* ZrAgTeSe in R3m: PBE density of states within about 0.2 eV of the Fermi level 0.585 states/eV per atom, mean Fermi velocity 3.907 10⁵ m/s
* Mg₄HfTiS₈ in P222₁: HSE06 calculated band gap 2.1 eV
* Sr₂ZrSnO₆ in I4/m, (001)-plane biaxial strain: +0.75%: PBEsol calculated smallest direct gap 4.104 eV
* ZnGeSi₂P₄ in I4̄: PBE formation energy -0.1 eV per atom
* NaLiNb₂O₆ in R3, (0001)-plane biaxial strain: -2%: PBE hole mass (harmonic mean over directions) 2.318 m_e
* Fe2Ni in I4/mmm, at 1.5 GPa: PBE net magnetic moment 1.9 μB per atom
* Fe₈PtNi₃ in P3̄m1: EAM (force field) volume 12 Å³ per atom
* La₂PN in P4/mmm: MACE-MPA-0 (machine-learned potential) lowest optical phonon at the zone centre (negative if imaginary) -196.6 cm⁻¹
* cubic BaSnO₃, -1.5% [110] uniaxial strain: PBEsol volume 14 Å³ per atom [experiment: unstrained BaSnO3 (Pm-3m): volume 13.87 Å³/atom (diffraction)]
* BiVS₄ in P2/m, (100)-plane biaxial strain: +1%: PBE+D3(BJ) density of states within about 0.2 eV of the Fermi level 0.359 states/eV per atom, spin polarisation near the Fermi level 33.90 %, energy relative to the unstrained cell 1.572 meV/atom, mean in-plane stress, positive in tension 1.426 GPa
* RuCo₂Ni₂Si₁₀ in R3m, (0001)-plane biaxial strain: +3.6%: PBEsol strain normal to the (0001) plane -2.891 %
* ordered In₀.₅Ga₁.₅O₃ in Cm, ε = +2.25% along [010], all other strain components zero: HSE06@PBE calculated smallest direct gap 3.085 eV [experiment: In0.5Ga1.5O3 (alloy, monoclinic beta-Ga2O3 type (dominant), C2/m): band gap 4.55 eV (film)]
* Ta₂CoNiSi₂ in R3m, applied [112̄0]–[11̄00] shear of +2.25%: PBEsol mean distance to the nearest neighbour 2.399 Å, shortest distance from Ta to its first shell of neighbours 2.394 Å, longest distance from Ta to its first shell of neighbours 2.440 Å
* Pd2SbHg in Fm-3m: SevenNet-l3i5 (machine-learned potential) (remark: without LO-TO splitting) highest zone-center phonon frequency 113 cm⁻¹
* antifluorite Mg₂Sn in Fm3̄m: vdW-DF-cx bulk modulus 43 GPa [experiment: bulk modulus 41.3 GPa (Voigt average from measured stiffnesses)]
* Ge₂BiSbS₅ in Cm: mBJ hole mass (harmonic mean over directions) 0.204 m_e
* Bi₂Se₃, ultrathin sheet: r2SCAN electron affinity 5.1 eV
* ordered HgSe₀.₅Te₀.₅ in R3̄m, fixed Pb₂SeTe cell: PBEsol mean distance to the nearest neighbour 3.107 Å, mean distance from the Hg site to its 6 nearest neighbours 3.137 Å
* Co₂Ni₂SiGe in P6̄m2: LDA (remark: doubtful: it includes the strain energy of another functional's geometry) formation energy -0.4 eV per atom
* Pt₂PdNiSi₄ in Pm: MACE-MPA-0 (machine-learned potential) lowest optical phonon at the zone centre (negative if imaginary) 62.57 cm⁻¹
* W4Se5Te3 in Cm, +1.6% biaxial strain in the (100) plane: PBE+D3(BJ) volume 22 Å³ per atom
* CoRu in P6₃/mmc: rSCAN (remark: doubtful) mean Fermi velocity 3.283 10⁵ m/s
* In₂Ga₂AlSb₅ in Imm2: SevenNet-l3i5 (machine-learned potential) lowest optical phonon at the zone centre (negative if imaginary) 33.96 cm⁻¹
* orthorhombic PtSi: LDA calculated band gap 0.0 eV [experiment: band gap 0 eV (B31, a metal, no gap)]
* Si₃CGe₂ in Imm2, (001)-plane biaxial strain: +3%: rSCAN density of states within about 0.2 eV of the Fermi level 0.067 states/eV per atom
* ordered Sn₀.₅Ge₀.₅O₂ in P2/c: r2SCAN lowest optical phonon at the zone centre (negative if imaginary) 155.2 cm⁻¹, mean electronic relative permittivity 4.190, long-wavelength refractive index (mean over directions) 2.047
* TiSi2C3 in I-4m2, +1% biaxial strain in the (001) plane: PBE (remark: doubtful) static dielectric constant 16
* ordered Mg₀.₆Cd₀.₄O in I4/mmm, (100)-plane biaxial strain: +2.4%: vdW-DF-cx mean electron effective mass 0.20 electron masses
* InGaPAs in Pmm2: PBEsol calculated smallest direct gap 0.263 eV
* ScAlO₃ in R3c: PBE (remark: without LO-TO splitting) highest zone-center phonon frequency 678 cm⁻¹
* FePtPd in P3m1: PBEsol (remark: not the ground state; doubtful: it includes the strain energy of another functional's geometry) formation energy -0.1 eV per atom
* anatase (TiO₂), (001)-plane biaxial strain: +1%: PBE0 calculated smallest direct gap 4.655 eV [experiment: unstrained TiO2 (anatase, I41/amd): smallest direct gap 3.5 eV]